DFT results

BaSrCdF$_6$ [Imm2]; DFT (LDA) (remark: doubtful: it includes the strain energy of another functional's geometry); E$_f$ -3.48 eV per atom
Ni3Si [I4/mmm], on the lattice of Ni3Ge; DFT (LDA); total magnetic moment per atom 0.00 μB/atom
FeNi$_2$Te$_4$ [C2/m], 7.5 GPa; PET-OMat-S (machine-learned potential); softest optical mode frequency at q = 0 (negative if unstable) 60.52 cm-1
K3AlP2 [Ibam]; DFT-r2SCAN; lattice constant a 7.679 Å; lattice parameter b 14.11 Å; unit-cell parameter c 6.406 Å; ρ 1.974 g/cm³; average distance from each atom to its closest neighbor 2.816 Å; shortest center-to-vertex distance in the K coordination polyhedron 3.183 Å
Mg$_2$ZnO$_3$ [P2$_1$/m]; DFT-HSE06; computed band gap 4.96 eV
TiTaNbAl5 [P4/mmm]; DFT-HSE06; E$_f$ -0.40 eV per atom
YZrIn [P6$_3$/mmc]; PET-OMat-S (machine-learned potential); softest optical mode frequency at q = 0 (negative if unstable) -80.88 cm-1
Li$_3$TaO$_4$ [C2/m], +1% equibiaxial strain in (001); DSH; computed band gap 5.64 eV; vs measured: unstrained Li3TaO4 (alloy, Fm-3m): band gap = 4.65 eV
NbTa$_2$Mo$_6$ [P$\bar{3}$1m]; LAK; cell volume per atom 17.1 Å3/atom
Hf$_2$NbSe$_6$ [R$\bar{3}$]; LDA (VWN); near-Fermi-level density of states (DOS, window half-width ≈ 0.4 eV) 0.466 states/eV per atom
CaRhP [P6$_3$/mmc], at the lattice parameters of CaAuP; DFT-r2SCAN; average distance from each atom to its closest neighbor 2.695 Å; avg. NN distance at the Rh site (3 neighbors) 2.461 Å
Cs$_3$RbTe$_2$ [P$\bar{4}$m2], +0.75% equibiaxial strain in (001); DFT-r2SCAN; computed lowest direct bandgap 2.190 eV